* C₁₈H₁₀Cl₂O₂S₂ (No. 2): LDA calculated electronic band gap 1.23 eV [experiment: optical gap 2.08 eV (295 K, optical spectroscopy)]
* Ta2O5 (Pnma): PET-OMat-S (machine-learned potential) mean atomic volume 14.4 Å³ per atom [experiment: Ta2O5 (Pmmm): volume 12.73 Å³/atom (diffraction)]
* PdPtMnTe₆ (No. 149): HSE06 DOS within ~0.2 eV of E_F 0.281 states/eV per atom, spin polarisation near the Fermi level 28.48 %, highest spin magnetic moment among all atomic sites 3.799 μB
* double perovskite strontium aluminum tantalate (No. 225): RPA@r2SCAN formation energy from the elements -3.39 eV per atom
* C₄H₆N₆O₃ (No. 15), +1.2% biaxial strain parallel to (001): HSE06+D3 a-axis lattice constant 12.91 Å, cell length b 8.837 Å, lattice constant c 7.058 Å, D_calc 1.673 g/cm^3, average nearest-neighbor distance 1.144 Å, shortest center-to-vertex distance in the O coordination polyhedron 0.992 Å [experiment: C4H6N6O3 (C2/c): a = 12.844, b = 8.919, c = 6.988 Å (100 K, X-ray diffraction, on the paper's own axes)]
* LaCu₇O₁₂ (No. 204): AM05 (remark: doubtful: it includes the strain energy of another functional's geometry) formation energy from the elements -0.93 eV per atom
* C6H4N2Se (P21/c), at 6 GPa: DD-RSH-CAM calculated electronic band gap 4.81 eV
* LaGaH₆ (No. 166): HSE06 formation energy from the elements -0.15 eV per atom
* potassium chloroplatinate (K₂PtCl₆) (No. 128): HSE06@PBE calculated electronic band gap 3.16 eV
* cuprous aluminum tetrabromide (CuAlBr₄) (No. 82), at the lattice parameters of CuGaBr₄: HSE06 calculated E_g^dir 4.223 eV, polycrystalline shear modulus in the Voigt-Reuss-Hill approximation 4.86 GPa, polycrystalline Young's modulus (Hill) 11.15 GPa, elastic stiffness constant C11 9.81 GPa, elastic stiffness constant C12 -0.65 GPa, elastic stiffness constant C13 5.20 GPa [experiment: unstrained CuAlBr4 (P-42c): optical gap 4.39 eV (powder, diffuse reflectance onset)]
* Ni2AgSn4 (R-3m): PET-OMat-S (machine-learned potential) elastic stiffness constant C44 33.52 GPa, ν_H 0.312, longitudinal wave velocity of the polycrystalline aggregate 3.793 km s⁻¹, speed of sound (shear waves, polycrystal) 1.981 km s⁻¹, θ_D from the mean sound velocity 241.1 K
* TaAg (No. 129): WC (remark: doubtful: it includes the strain energy of another functional's geometry) formation energy from the elements 0.26 eV per atom
* zincblende zinc telluride: MACE-MPA-0 (machine-learned potential) longitudinal wave velocity of the polycrystalline aggregate 3.702 km s⁻¹, speed of sound (shear waves, polycrystal) 1.955 km s⁻¹, θ_D from the mean sound velocity 209.7 K [experiment: longitudinal speed of sound 3.8 km/s (298 K), Debye temperature 225.3 K (from elastic constants, ultrasonic elastic constants at low temperature)]
* Ti₂N₂O (No. 164): PBEsol (remark: without LO-TO splitting) maximum zone-center phonon frequency (no LO-TO splitting) 679 cm-1
* Mg₃Y₃RhAgZn (No. 174): PET-MAD-S 1.6 (machine-learned potential) elastic stiffness constant C44 40.16 GPa, ν_H 0.313, longitudinal wave velocity of the polycrystalline aggregate 4.286 km s⁻¹, speed of sound (shear waves, polycrystal) 2.236 km s⁻¹, θ_D from the mean sound velocity 263.8 K
* InGa₅B₂N₈ (No. 160): r2SCAN reciprocal of the direction-averaged inverse hole effective mass 0.680 mₑ